Simulation summary

r2SCAN run on CoAgCu2 in R3m, (11-20) surface, 7.8 Å film finished: electron work function = 4.22 eV
r2SCAN run on TiPd2 in I4/mmm, sodium replacing titanium, substituted fraction x = 1/9 finished: lattice parameter along the a axis = 3.231 Å, lattice parameter c = 8.823 Å, average distance from the impurity site to the 14 nearest atoms = 2.917 Å, change in cell volume per atom = 0.847 %
HSE06 run on strontium peroxide in C2/c finished: shortest interatomic distance = 1.469 Å
r2SCAN run on TaMnGe in P-62m, (10-10) face, slab thickness = 11.1 Å (remark: doubtful) finished: γ_surf = 2.25 J m-2
r²SCAN+rVV10 run on K3ReC4N4O2 in P-1, neutral missing carbon atom (site 2 of 2), 28-atom supercell, elemental reference states finished: formation energy = 1.50 eV
HSE12s run on La2Rh3GaSi4 in P-4m2, neutral Rh vacancy (5-fold site), 30-atom cell finished: density of states N(E) averaged over approximately EF ± 0.4 eV = 0.382 states/eV per atom
EAM (force field) run on TiMo2Al in F-43m, (110) face, slab thickness = 8.8 Å finished: γ_surf = 1.52 J m-2
vdW-DF-cx run on Cu3Au-type MnNi3 (remark: doubtful: the average over energy may be far from the value at the Fermi level itself, and can even change the other way) finished: density of states N(E) averaged over approximately EF ± 0.4 eV = 1.191 states/eV per atom, spin polarization ratio near the Fermi energy = 13.02 %
PET-OMat-S (machine-learned potential) run on TaNbAu2 in Cmm2 finished: V/N = 18.0 Å^3/atom
r2SCAN run on Co4NiCu2 in R3m, iridium replacing cobalt (next to 6 Co, 3 Cu and 3 Ni), with 6.25% iridium finished: density of states N(E) averaged over approximately EF ± 0.4 eV = 0.780 states/eV per atom, spin polarization ratio near the Fermi energy = -61.13 %, total magnetization of the cell = 30.69 μB, largest local spin magnetic moment μ_spin = 1.973 μB
r2SCAN run on Ni5Cu7 in P3m1 (remark: doubtful: it includes the strain energy of another functional's geometry) finished: ΔEf = 0.03 eV/atom
HSE12s run on NiAs-type nickel polonide, (10-10) face, slab thickness = 14.4 Å (remark: doubtful: it includes the strain energy of another functional's geometry) finished: γ_surf = 0.41 J m-2
HSE06 run on PbGe3Si14C2 in Pm finished: calculated VBM–CBM gap = 0.00 eV
r²SCAN+rVV10 run on rutile-like cobalt dicyanamide finished: largest local spin magnetic moment μ_spin = 0.899 μB; vs measured: ordered moment 2.67 μB (for Co, neutron powder diffraction)
mBEEF run on Nb8V2Mo, (100)-oriented slab, slab thickness of about 8 Å, surface indexed in the ordered cell finished: electron work function = 3.95 eV
HSE06 run on BaSrSe2O6 in R-3, neutral interstitial hydrogen atom, simulation box of 30 atoms finished: largest displacement of a host atom = 0.750 Å
evGW0@PBEsol run on YPb2SbO6 in C2/m, scandium replacing yttrium, substituted fraction x = 1/4 finished: calculated largest spacing between adjacent energy levels near the Fermi level = 3.129 eV, calculated HOMO-LUMO gap = 3.129 eV
HSE06 run on La3Pt4Ge4 in Immm, neutral Ge interstitial, 33-atom cell, from the pure elements (remark: doubtful: it includes the strain energy of another functional's geometry) finished: formation energy = 1.65 eV
r2SCAN run on RuRhCoAl in P3m1, (11-20) face, slab thickness = 5.4 Å finished: net spin moment = 0.91 Bohr magnetons per atom
r2SCAN run on Cu2Al2STe3 in C2, chlorine replacing sulfur, substituted fraction x = 1/4 finished: energy of substitution = 1.94 eV
PBEsol run on Y3RhSi3 in P-1, Bi substituting for Si (next to 1 Rh, 1 Si and 7 Y), 1 in 12 finished: density of states N(E) averaged over approximately EF ± 0.4 eV = 0.573 states/eV per atom
HSE03 run on Ni2CuAl2 in R3m, (11-20) surface, 6.7 Å film finished: electron work function = 4.39 eV
PBEsol run on ZrNbMn2 in Fm-3m finished: Debye temperature (elastic) = 394.9 K
r2SCAN run on Cs2PdH4 in P42/mnm, (100) face, slab thickness = 9.2 Å finished: γ_surf = 0.19 J m-2